Calculated properties

## B2 NiMn (Pm-3m), +3% uniaxial strain along [001]
rMS-RPBEl results
volume per atom: 12.4 Å³ per atom
measured: unstrained NiMn (Pm-3m): volume = 13.23 Å³/atom (diffraction)

## sodium azide (NaN$_{3}$) (I4/mcm)
vdW-DF-cx results
K$_{0}$: 31 GPa
measured: NaN3 (C2/m): bulk modulus = 17.56 GPa (equation of state)

## Cd$_{3}$ZnS$_{2}$Se$_{2}$ (R3m)
HISS results
volume per atom: 25.3 Å³ per atom

## cobalt monoboride (CoB) (I4$_{1}$/amd)
LDA results
theoretical band gap: 0.00 eV
measured: CoB (Pnma): band gap = 0 eV (a metal, no gap)

## In$_{2}$SnS (I$\bar{4}$2d)
PBEsol+D3 results
volume per atom: 29.6 Å³ per atom

## YAgAs (P$\bar{6}$m2)
r²SCAN results
electronic density of states near the Fermi level (within about 0.2 eV): 0.517 states/eV per atom
mean carrier speed at the Fermi energy: 4.581 10⁵ m/s
ħω_p (directional average): 3.874 eV
basal-plane Drude plasma energy ħω_p: 3.945 eV
Drude ħω_p (c-axis component): 3.727 eV
directionally averaged resistivity–mean free path product: 16.09 10⁻¹⁶ Ω m²

## Ta2CuRuNi2Ga2 (C222)
PBEsol results
remark: without LO-TO splitting
maximum zone-center phonon frequency (no LO-TO splitting): 250 1/cm

## GeSi7 (P-43m)
HSE06 results
theoretical smallest direct gap: 0.992 eV